triclinic FeN4 [P-1] ((001) in-plane biaxial strain of -1%) was studied in PBEsol+DMFT, where its maximum PM-phase persistent d-shell moment equals 0.235 Bohr magnetons, its max. d-shell μ_inst equals 1.328 Bohr magnetons and its quasi-particle mass in units of the bare band mass equals 1.413.
AuSn [P2/m] was studied in DFT-PBEsol, where its cell volume per atom equals 21.1 Å3/atom. Experimentally, AuSn (P63/mmc) has a volume of 22.35 Å³/atom (diffraction).
B3PAsSb [Cm] (-0.8% uniaxial strain along [100]) was studied in DFT-PBEsol, where its calculated bandgap equals 0.60 eV.
Within PET-MAD-S 1.6 (machine-learned potential), θ-TaN [P-6m2] (+1.5% biaxial strain in the (10-10) plane, other dimensions held) (remark: without LO-TO splitting) is found to have a maximum zone-center phonon frequency (no LO-TO splitting) of 478 cm^-1.
Within RPA@PBEsol, cubic PtCu2 [Fm-3m] (remark: doubtful: it includes the strain energy of another functional's geometry) is found to have a formation energy of 0.36 eV per atom.
Within DFT-r2SCAN, rhombohedral Ca2AuO2I [R-3m] is found to have an electron band mass of 0.58 m_0.
monoclinic W3CuAl2 [P2/m] (at the lattice parameters of Ti3CuAl2) was studied in DFT-HSE06, where its calculated bandgap equals 0.00 eV.
tetragonal Al2BP2As [I-4m2] was studied in DFT-PBEsol (remark: without LO-TO splitting), where its maximum zone-center phonon frequency (no LO-TO splitting) equals 628 cm^-1.